Calculated properties

crystal & space group & functional & remark & volume [Å³ per atom] & lab value \\
\hline
HfZr3Mn4Rh4Ge4 & #215 & SevenNet-l3i5 (machine-learned potential) & - & 14.9 & - \\
TaNbSnTe6 & #8 & r²SCAN+rVV10 & - & 29.1 & - \\
Mg4As3P5 & #1 & DFT-PBEsol & - & 24.4 & - \\
Nb2Si & I4/mcm & r²SCAN+SOC & - & 16.3 & - \\
Zr6N6TeS2 & #162 & HISS & - & 15.1 & - \\
AlIn2N2P & #44 & DFT-r2SCAN & - & 16.6 & - \\
Ge2N2O & #36 & SevenNet-0 (machine-learned potential) & - & 14.3 & volume 13.68 Å³/atom (diffraction) \\
Al3InBr12 & C2 & rev-vdW-DF2 & - & 28.2 & - \\
Pt2Cu & #194 & DFT-PBEsol & - & 14.0 & - \\
Fe4Pd4Ni & #139 & DFT-PBEsol & - & 12.9 & - \\
HfZr3Pd4Cu4In4 & #215 & DFT-PBEsol & - & 16.7 & - \\
Mg2Zn3S4O & #5 & DFT-PBEsol & - & 18.3 & - \\
MnRe5Cd2Ge4 & #65 & DFT-r2SCAN & not the ground state & 17.8 & - \\
Au6In2Sn & #12 & DFT-PBEsol & - & 19.1 & - \\
Al6P5As & #5 & GFN1-xTB (tight binding) & - & 21.4 & - \\
UMoC2 & #62 & DFT-PBEsol & - & 12.2 & volume 12.54 Å³/atom (diffraction) \\
SrCa5Pt3Li3 & Cm & DFT-PBEsol & - & 27.6 & - \\
KAs & #19 & PET-OMAD-S (machine-learned potential) & - & 30.8 & volume 31.13 Å³/atom (293 K, diffraction) \\
Al3GaBi4S8 & #2 & MACE-MPA-0 (machine-learned potential) & - & 22.7 & - \\
V3Cr2Al & P4/mmm & DFT-PBEsol & - & 12.6 & - \\
Zr5Se4 & #87 & DFT-PBEsol & - & 21.4 & - \\
K2CdGeSe4 & #121 & DFT-r2SCAN & - & 27.8 & - \\
Y2Rh2Zn & #71 & DFT-r2SCAN & - & 19.8 & - \\
Nb2Co2GaSb & #122 & MACE-MPA-0 (machine-learned potential) & - & 16.7 & - \\